DFT results

Li2BiAsF12 (space group P-1, No. 2) / SevenNet-l3i5 (machine-learned potential) / shear modulus (Hill average): 12.96 GPa / Young's modulus (Hill average): 30.65 GPa / Poisson's ratio (Hill average): 0.182 / longitudinal speed of sound in a polycrystal: 2.914 km/s / transverse speed of sound in a polycrystal: 1.816 km/s / elastic Debye temperature: 247.9 K
germanium disulphide (space group Ibam, No. 72), same cell size and shape as SiS2 / PET-OMAD-S+D3(BJ) (machine-learned potential) (remark: without LO-TO splitting) / top optical phonon: 460 cm⁻¹
SnSiO4 (space group P2, No. 3), (100) in-plane biaxial strain of -2.4% / HSE06@PBE / calculated smallest direct gap: 3.975 eV
RbBe2BO3F2 (space group R32, No. 155), same cell size and shape as KBe2BO3F2 / HSE06@PBE / calculated band gap: 8.0 eV [lab value: unstrained RbBe2BO3F2 (R32): optical gap = 8.18 eV (UV absorption edge)]
GaAl4P5 (space group Cm, No. 8) / PET-OMAD-S+D3(BJ) (machine-learned potential) / lowest optical phonon at the zone centre (negative if imaginary): 90.89 cm⁻¹
Ga6P3As2Sb (space group P1, No. 1) / DFT (r2SCAN) / volume: 22 Å³ per atom
Sr2SnZrO6 (space group P4/mmm, No. 123), pressure: 6 GPa / DFT (PBEsol) / calculated band gap: 4.1 eV
Sr2TiPbO6 (space group Amm2), at 9 GPa / DFT (PBE) / longest distance from Sr to its first shell of neighbours: 2.898 Å / change in volume: -7.766 %
Al2PAs (space group R3m) / DFT (PBEsol) / energy of formation: -0.5 eV per atom
SrNi3Sn4O12 (space group Im-3) / DFT (r2SCAN) / largest spin moment on one atom: 1.690 μB
layered lithium nickel dioxide (space group R-3m, No. 166), (0001) in-plane biaxial strain of -0.8% / DFT (PBEsol) / lattice constant a: 2.835 Å / lattice constant c: 14.07 Å / density: 4.966 g/cm³ / mean distance to the nearest neighbour: 1.978 Å / shortest distance from Ni to its first shell of neighbours: 1.941 Å / longest distance from Ni to its first shell of neighbours: 1.941 Å [lab value: unstrained LiNiO2 (R-3m): density = 4.8 g/cm³; unstrained LiNiO2 (rhombohedral CsCl2I type, R-3m): a = 2.88, c = 14.2 Å (X-ray diffraction)]
BaSrZr2O6 (space group I-42m, No. 121) / DFT (r2SCAN) (remark: doubtful) / hole mass (harmonic mean over directions): 2.401 m_e
Sc2InGaO6 (space group R3, No. 146), (0001) in-plane biaxial strain of +0.5% / DFT (LDA) / calculated band gap: 3.3 eV
defect chalcopyrite mercury indium selenide, (001) in-plane biaxial strain of -0.75% / DFT (PBE) / lowest optical phonon at the zone centre (negative if imaginary): 43.46 cm⁻¹
CdZn3Te4 (space group P3m1, No. 156) / r²SCAN+D3(BJ) / calculated smallest direct gap: 1.302 eV
fluorite-type SrCl2 (space group Fm-3m), +2% biaxial strain in the (001) plane / r²SCAN+D3(BJ)-ATM / mean electron mass: 0.40 electron masses